DFT results

| Compound | Symmetry | System | measured | Theory | Remark | Result |
|---|---|---|---|---|---|---|
| orthorhombic barium yttrium oxide (BaY2O4) | Pnma | - | - | PBE0 | - | average volume per atom 15.5 Å^3/atom |
| Ra3Ir2O9 | R-3c | - | - | r2SCAN meta-GGA | - | maximum local moment m_max 0.95 Bohr magnetons; magnetization 0.00 T; energy by which FM order is favored over the best competing order -76 meV per magnetic atom |
| tetragonal Hf2ZrGeO8 | I-42m | (0 0 1) facet | - | r2SCAN meta-GGA | - | specific surface energy 1.36 J/m2 |
| rhombohedral La2BiTe | R-3m | - | - | r²SCAN+rVV10 | - | compression modulus 57 GPa |
| monoclinic Ag2HgSiTe3S | Cm | - | - | r²SCAN+rVV10 | - | shear modulus μ 12 GPa; Young modulus 32 GPa |
| Hf2ZrCo2Si3 | Cmcm | - | - | r2SCAN meta-GGA | - | color coordinate difference a* − b* -0.3 |
| SrCuGe | P-6m2 | - | - | G0W0@r²SCAN | - | inelastic lifetime τ of 2 eV electrons in the G0W0 approximation 5.2 fs; mean free path for inelastic scattering of 2 eV electrons at the G0W0 level 3.19 nm; mean free path for inelastic scattering of 5 eV electrons at the G0W0 level 1.3 nm; inelastic lifetime τ of 2 eV holes in the G0W0 approximation 3.2 fs; hole λ_inel (2 eV, G₀W₀) 2.0 nm |
| trigonal La4P2Br3 | P-3m1 | - | - | linear response in PBEsol | - | λ_e-ph 0.41 |
| orthorhombic Y3GaO6 | Cmc21 | - | linear thermal expansion coefficient = 10.7 10⁻⁶/K (polycrystal, 69.98% dense, 295 to 1273 K, dilatometry) | r2SCAN meta-GGA | - | fully quasi-harmonic mean linear thermal expansivity at T = 300 K computed with r2SCAN 8.9 ppm/°C; fraction of the positive contribution to thermal expansion canceled by modes with negative Grüneisen parameters at 300 K (r2SCAN) 0.00 % |
| monoclinic cobalt thiocyanate (Co(SCN)2) | C2/m | - | - | r²SCAN with the gap of HSE06, with independent particles | - | imaginary refractive index k of the film at 248 nm 0.45; film refractive index at 248 nm 2.34 |
| tetragonal CuZn2GaTe4 | I-42m | - | - | HSE06, on the structure from r²SCANh | - | ε_∞ (HSE06) 8.28 |
| monoclinic RaMn2O(AsO4)2 | C2 | - | - | r²SCAN+U | - | calculated minimum direct energy gap 1.84 eV; calculated electronic band gap E_g with SOC included 1.84 eV |
| tetragonal La2InTe | P4/mmm | (1 0 2) facet | - | r²SCAN+rVV10 | - | work function 3.29 eV |
| rhombohedral YIr3 | R-3m | (10-14) facet | - | r2SCAN meta-GGA | - | specific surface energy 2.23 J/m2 |
| orthorhombic Sr2ThO4 | Pbam | - | - | r2SCAN meta-GGA | - | mass per unit volume 6.56 g/cc; energy above the convex hull of competing phases 28 meV/atom; cohesive energy (E_coh) 6.46 eV/atom |
| tetragonal FeIrO4 | I41md | - | - | r²SCAN+U | without scattering by electrons or spins | lattice thermal conductivity along the a axis at 300 K from the Boltzmann transport equation with r2SCAN+U 18.91 W/(m·K); lattice contribution to the thermal conductivity along b at 300 K (Peierls–Boltzmann equation, r2SCAN with a Hubbard U correction) 18.91 W/(m·K); lattice thermal conductivity along the c axis at 300 K (BTE, r2SCAN+U) 17.60 W/(m·K); lattice thermal conductivity along the most conductive direction at 300 K (BTE, r2SCAN+U) 18.91 W/(m·K); average κ_L at 300 K without isotope scattering (r2SCAN+U, phonon BTE) 18.54 W/(m·K) |
| orthorhombic SrPt3O6 | Cmmm | - | - | Boltzmann equation in r²SCAN | - | r2SCAN BTE coherent share of κ_lat at 300 K 0.34 %; ratio of the largest to the smallest principal lattice thermal conductivity at 300 K calculated with r2SCAN 1.29; lowest directional κ_L at 300 K (r2SCAN) 33.95 W/(m·K); mean relative phonon linewidth at 300 K (r2SCAN) 0.5 %; directionally averaged lattice thermal conductivity κ_L at 300 K from the r2SCAN phonon BTE 38.51 W/(m·K) |
| hexagonal Ba3CaGa3 | P63/mmc | (10-10) facet | - | r2SCAN meta-GGA | - | work function 2.08 eV |
| rhombohedral V3MoO6 | R3 | - | - | r2SCAN meta-GGA | - | E_form -2.45 eV/atom |
| orthorhombic HfRhP | Pnma | - | - | r2SCAN meta-GGA | - | net magnetization 0.00 Bohr magnetons per atom |
| orthorhombic Sc5In2O2 | Imma | - | - | r2SCAN meta-GGA | the magnetic order is undecided | net magnetization 0.06 Bohr magnetons per atom |
| rhombohedral ErSiO | R-3m | - | - | r2SCAN meta-GGA | - | phononic thermal conductivity κ_ph parallel to the crystallographic a axis at 300 K from the BTE at the r2SCAN level 18.07 W/(m·K); κ_L along b at 300 K (r2SCAN, phonon BTE) 18.07 W/(m·K); c-axis lattice thermal conductivity at 300 K from the Boltzmann transport equation with r2SCAN 7.61 W/(m·K); cutoff MFP giving half of the total lattice thermal conductivity at 300 K by the BTE with the r2SCAN meta-GGA 63.0 nm; κ_L (avg., isotopically pure, 300 K, r2SCAN-BTE) 14.80 W/(m·K); τ_4ph⁻¹/τ_tot⁻¹ for heat-carrying modes (r2SCAN-BTE, T = 300 K) 3.6 % |
| monoclinic ordered BeSiAs0.5P1.5 | C2 | - | - | HSE06 hybrid DFT | - | calculated E_gap 1.66 eV |
| rhombohedral Na3Sn2 | R-3m | - | - | Eliashberg theory (on r²SCAN's linear response, with PBEsol's spin-orbit correction) | - | λ⟨ω²⟩ 39.7 meV²; Allen-Dynes logarithmic average frequency ω_ln (r2SCAN, any SOC correction included) 5.8 meV |